According to DFT-r2SCAN, a Fe atom occupying a Co lattice site (12-fold site) in antiperovskite Co4N (1 in every 32 substituted) has an a-axis length of 3.706 Å, an average bond length at the dopant site (12 nearest neighbors) of 2.598 Å and a change in average atomic volume of 0.170 %.
At the DFT-r2SCAN level, a P atom occupying a N lattice site (site 3 of 8) in Mo5WTa2N8 in P3m1 (P doping level: 12.5%) shows an a-axis length of 2.893 Å, a c-axis lattice parameter of 23.58 Å, an average bond length at the dopant site (6 nearest neighbors) of 2.445 Å and a change in average atomic volume of 4.946 %.
At the DFT-PBEsol level, AlIn2La6 in P31m shows an a-axis length of 8.443 Å and a c-axis lattice parameter of 4.587 Å.
At the DFT-r2SCAN level, Pb substituting for As in PdAsO4 in I41md (1 in 6) shows an a-axis length of 6.560 Å, a c-axis lattice parameter of 6.029 Å, an average bond length at the dopant site (6 nearest neighbors) of 2.125 Å and a change in average atomic volume of 2.658 %.
According to DFT-PBEsol, CoCu2Sr2O2S2 in I4/mmm has an a-axis length of 3.791 Å, a c-axis lattice parameter of 18.65 Å, a ρ_calc of 5.666 g cm⁻³, an average distance from each atom to its closest neighbor of 2.258 Å and a minimum interatomic distance of 1.896 Å. In experiments on CoCu2Sr2O2S2 (I4/mmm), a = 3.991, c = 17.716 Å (diffraction).
According to DFT-r2SCAN, LaFeAl4 in Pmma has an a-axis length of 7.677 Å, a unit cell dimension b of 4.065 Å and a c-axis lattice parameter of 7.028 Å.
According to DFT-r2SCAN, a Ga atom occupying a Zn lattice site (site 2 of 3) in Zn9Hf2Sc in C2/m (1 in every 27 substituted) has an a-axis length of 8.976 Å, a unit cell dimension b of 5.180 Å, a c-axis lattice parameter of 8.716 Å, an average bond length at the dopant site (6 nearest neighbors) of 2.581 Å and a change in average atomic volume of 0.267 %.
At the DFT-r2SCAN level, a Co atom occupying a Ni lattice site (next to 3 Cu and 9 Ni) in CuNi in R-3m (Co doping level: 25%) shows an a-axis length of 2.483 Å, a c-axis lattice parameter of 49.26 Å, an average bond length at the dopant site (12 nearest neighbors) of 2.492 Å and a change in average atomic volume of 0.478 %.
According to DFT-r2SCAN, Ba4Mg3Zn in P4/mmm has an a-axis length of 4.227 Å and a c-axis lattice parameter of 17.77 Å.
At the DFT-r2SCAN level, a F atom occupying an O lattice site in Sn2Ti2Sc2O in I4/mmm (1 in every 5 substituted) shows an a-axis length of 4.156 Å, a c-axis lattice parameter of 15.05 Å, an average bond length at the dopant site (4 nearest neighbors) of 2.181 Å and a change in average atomic volume of 1.063 %.
At the DFT-r2SCAN level, AlGe27C4 in Cm shows an a-axis length of 12.64 Å, a unit cell dimension b of 15.08 Å and a c-axis lattice parameter of 9.138 Å.
According to DFT-PBEsol, Ni3PtFe4 in Pmma has an a-axis length of 8.251 Å, a unit cell dimension b of 5.054 Å and a c-axis lattice parameter of 4.402 Å.